Cd1 Nb2 Se6 (space group No. 136) by SevenNet-0 (machine-learned potential) (remark: without LO-TO splitting) → top zone-centre optical mode 243 cm^-1
Mo2 W3 (space group No. 12), -1.6% equibiaxial strain in (001) by PET-OMat-S (machine-learned potential) → cell volume per atom 16 Å³/atom
Mg1 Pt1 (space group No. 221) by r2SCAN+rVV10 (remark: doubtful: it includes the strain energy of another functional's geometry) → E_f -0.9 eV atom⁻¹; vs observed: Mg1 Pt1 (P213): formation enthalpy -157 kJ/mol (give or take 0.022, at 298 K, by solution calorimetry)
Hf1 O4 Si1 (space group No. 65) by optB88-vdW → cell volume per atom 10 Å³/atom; vs observed: Hf1 O4 Si1 (I41/amd): volume 10.73 Å³/atom (diffraction)